Compound & Symmetry & System & Theory & Result & lab value \\
\hline
cubic RuWTi$_{2}$ & Fm-3m, No. 225 & - & r²SCAN+rVV10 & density of states N(E) averaged over approximately E$_{F}$ ± 0.2 eV 0.918 states/eV per atom; ⟨v$_{F}$⟩ 4.907 10⁵ m/s & - \\
Si3C & P-4m2 & - & M06-SX & density of states N(E) averaged over approximately E$_{F}$ ± 0.2 eV 0.046 states/eV per atom & - \\
VCo & P21/m & - & LDA & density of states N(E) averaged over approximately E$_{F}$ ± 0.2 eV 0.978 states/eV per atom; ⟨v$_{F}$⟩ 2.819 10⁵ m/s & - \\
tetragonal InAu$_{5}$P & P4/mmm, No. 123 & - & vdW-DF2 & density of states N(E) averaged over approximately E$_{F}$ ± 0.2 eV 0.414 states/eV per atom & - \\
tetragonal Ga$_{2}$CuLaMg & I-4m2, No. 119 & - & SOGGA11 & density of states N(E) averaged over approximately E$_{F}$ ± 0.2 eV 0.484 states/eV per atom & - \\
B2 TiRu & Pm-3m & -3% uniaxial strain along [111] & HSE06 & density of states N(E) averaged over approximately E$_{F}$ ± 0.2 eV 0.163 states/eV per atom; ⟨v$_{F}$⟩ 8.383 10⁵ m/s; E$_{strained}$ − E$_{unstrained}$ 12.50 meV/atom; uniaxial stress (tension positive) -9.749 GPa & - \\
tetragonal Pd$_{5}$YSi & P4/mmm, No. 123 & - & WC & density of states N(E) averaged over approximately E$_{F}$ ± 0.2 eV 0.148 states/eV per atom & - \\
rhombohedral GeSc$_{2}$Te$_{4}$ & R3m, No. 160 & - & optB88-vdW & density of states N(E) averaged over approximately E$_{F}$ ± 0.2 eV 0.221 states/eV per atom & - \\
body-centered tetragonal In & - & - & rev-vdW-DF2 & density of states N(E) averaged over approximately E$_{F}$ ± 0.2 eV 0.434 states/eV per atom; ⟨v$_{F}$⟩ 15.19 10⁵ m/s; polarization-averaged intraband plasma energy 10.06 eV; intraband plasma frequency ω$_{p}$ (E ∥ ab) 10.11 eV; ħω_p,c 9.973 eV; direction-averaged ρλ 7.612 10⁻¹⁶ Ω m² & plasma energy 10.9 eV (unrestricted Drude plus two-Lorentz fit) \\
rhombohedral CuLiBaSi & R3m, No. 160 & - & r²SCAN+SOC & density of states N(E) averaged over approximately E$_{F}$ ± 0.2 eV 0.317 states/eV per atom; ⟨v$_{F}$⟩ 4.928 10⁵ m/s & - \\
Ga4AlN2As3 & R3m & +1% biaxial strain in the (0001) plane, other dimensions held & PBEsol & density of states N(E) averaged over approximately E$_{F}$ ± 0.2 eV 0.117 states/eV per atom; E$_{strained}$ − E$_{unstrained}$ 2.142 meV/atom; avg. in-plane stress (+ = tension) 1.875 GPa & - \\
rhombohedral VW$_{3}$C$_{2}$N$_{2}$ & R-3m, No. 166 & - & r2SCAN & density of states N(E) averaged over approximately E$_{F}$ ± 0.2 eV 0.604 states/eV per atom & - \\
tetragonal PtLi$_{5}$ & P4/mmm, No. 123 & - & TPSS & density of states N(E) averaged over approximately E$_{F}$ ± 0.2 eV 0.357 states/eV per atom & - \\
tetragonal InZrHf & P4/nmm, No. 129 & - & r2SCAN & density of states N(E) averaged over approximately E$_{F}$ ± 0.2 eV 0.819 states/eV per atom & - \\
LaCoAl6 & P4/mmm & - & r2SCAN & density of states N(E) averaged over approximately E$_{F}$ ± 0.2 eV 0.395 states/eV per atom & - \\
tetragonal Cu$_{2}$PdCoN & P4/mmm, No. 123 & - & r²SCAN+SOC & density of states N(E) averaged over approximately E$_{F}$ ± 0.2 eV 0.654 states/eV per atom; largest on-site spin moment 1.636 μB; maximum absolute m$_{orb}$ over all atomic sites 0.106 μB & - \\